DFT results

Hf2N4NbTi (#47) by DFT (PBEsol) → average volume per atom 10.7 A^3/atom
hexagonal tungsten monocarbide by DFT-LDA → average volume per atom 10.1 A^3/atom [experiment: volume = 10.32 Å³/atom (diffraction)]
AgF4Y (#166) by SevenNet-0 (machine-learned potential) → average volume per atom 15.5 A^3/atom
aluminium antimonide by PW91 → average volume per atom 29.9 A^3/atom [experiment: volume = 28.86 Å³/atom (diffraction)]
Se6TaTe2W3 (#187) by optB88-vdW → average volume per atom 23.1 A^3/atom
Ta2NbP3 (P-62m) by PET-OMat-S (machine-learned potential) → average volume per atom 18.0 A^3/atom
PtPdNi2Si4 (Pm) by SevenNet-0 (machine-learned potential) → average volume per atom 13.7 A^3/atom
Ga3NAs2 (P3m1), +0.5% uniaxial strain along [0001] by DFT (PBE) → average volume per atom 19.7 A^3/atom
C2GeSnTi2 (#156) by DFT-LDA → average volume per atom 15.9 A^3/atom
zinc telluride, (001)-plane biaxial strain: -0.8% by rSCAN → average volume per atom 28.1 A^3/atom [experiment: unstrained ZnTe (F-43m): volume = 28.22 Å³/atom (diffraction)]
cubic BaCl2 (Fm-3m) by DFT (PBE) → average volume per atom 33.6 A^3/atom [experiment: volume = 32.95 Å³/atom (diffraction)]
AlLi2Ti (#225) by BLYP → average volume per atom 15.4 A^3/atom
hcp aluminium (#194) by MACE-MPA-0 (machine-learned potential) → average volume per atom 16.5 A^3/atom [experiment: Al (Fm-3m): volume = 16.41 Å³/atom (diffraction)]
BaO6SrZr2 (#123) by DFT-LDA → average volume per atom 14.0 A^3/atom
strontium titanium trioxide (#99) by DFT-LDA → average volume per atom 11.5 A^3/atom [experiment: SrTiO3 (Pm-3m): volume = 11.91 Å³/atom (diffraction)]
Heusler Co2FeSi by DFT (PBEsol) → average volume per atom 10.7 A^3/atom